Computed values

Within bond-order (force field), zinc-blende GaAs in F-43m (-0.8% uniaxial strain along [110]) is found to have a volume of 22.6 A^3/atom. Measurements on unstrained GaAs (F-43m) find a volume of 22.59 Å³/atom (diffraction).
Within PET-MAD-S 1.6 (machine-learned potential), Zr3CN in No. 148 (+0.8% uniaxial strain along [0001]) is found to have a volume of 15.0 A^3/atom.
MnP-type NiSi in Pnma (+2% biaxial strain in the (001) plane) was studied in PBE, where its volume equals 12.5 A^3/atom. Measurements on unstrained NiSi (Pnma) find a volume of 12.09 Å³/atom (diffraction).
Within PBEsol, lutetium scandium aluminum oxide (LuScAl2O6) in No. 44 is found to have a volume of 9.7 A^3/atom.
PbCdSe2 in R-3m (at 1 GPa) was studied in optB88-vdW, where its volume equals 26.4 A^3/atom.
Within PBEsol, rutile TiO2 in P42/mnm (+3% biaxial strain in the (110) plane) is found to have a volume of 10.9 A^3/atom. Experiment gives unstrained TiO2 (P42/mnm) a volume of 10.39 Å³/atom (diffraction).
thallium calcium chloride in No. 221 was studied in LDA, where its volume equals 27.8 A^3/atom.
Within SevenNet-0 (machine-learned potential), LiSrAlF6 in P-31c is found to have a volume of 13.3 A^3/atom.
ordered Zr0.25Ti0.75Si in No. 6 was studied in PBEsol, where its volume equals 15.3 A^3/atom.
ordered W0.5Mo0.5Al5 in No. 149 (+2% uniaxial strain along [11-20]) was studied in MACE-MPA-0 (machine-learned potential), where its volume equals 15.3 A^3/atom.
sulvanite-type copper tantalum selenide in No. 215 (-1% uniaxial strain along [111]) was studied in PBE, where its volume equals 23.3 A^3/atom.
Within MACE-MPA-0 (machine-learned potential), NbWCo4 in F-43m (-1.5% uniaxial strain along [001]) is found to have a volume of 12.3 A^3/atom.
Within PBE+D3(BJ), 3R-tungsten(IV) sulfide (-3.6% biaxial strain in the (0001) plane) is found to have a volume of 16.4 A^3/atom. As measured, unstrained WS2 (R3m) has a volume of 17.74 Å³/atom (diffraction).
EuGeN2 in No. 156 (+1.2% uniaxial strain along [1-100]) was studied in PBEsol, where its volume equals 15.4 A^3/atom.
Within PBEsol, rock-salt silver monofluoride in No. 225 is found to have a volume of 14.5 A^3/atom. Experimentally, it has a volume of 14.89 Å³/atom (diffraction).
BaSrTi2O6 in P4/mmm (-2.4% uniaxial strain along [110]) was studied in PBEsol, where its volume equals 12.0 A^3/atom.
technetium(IV) oxide in No. 136 was studied in PBEsol, where its volume equals 10.4 A^3/atom.
La4TeS3O4 in Cm was studied in PET-MAD-S 1.6 (machine-learned potential), where its volume equals 20.4 A^3/atom.
HfSi2C2Sn in No. 44 was studied in PBE, where its volume equals 15.2 A^3/atom.
indium scandium oxide (InSc3O6) in No. 146 (-1% biaxial strain in the (0001) plane) was studied in PBE, where its volume equals 12.2 A^3/atom.
NaCl-type cadmium(II) selenide was studied in RPBE, where its volume equals 24.3 A^3/atom. Experiment gives CdSe (P63mc) a volume of 28.05 Å³/atom (diffraction).
Within PET-OMAD-S (machine-learned potential), cadmium germanium nitride in No. 160 (-1% biaxial strain in the (0001) plane) is found to have a volume of 13.2 A^3/atom.
tantalum niobium nitride (Ta4Nb2N3) in No. 8 (+1% biaxial strain in the (001) plane) was studied in r²SCAN, where its volume equals 13.5 A^3/atom.
Within PBE, zirconium tungsten oxide (ZrWO5) in No. 25 (at 20 GPa) is found to have a volume of 11.9 A^3/atom.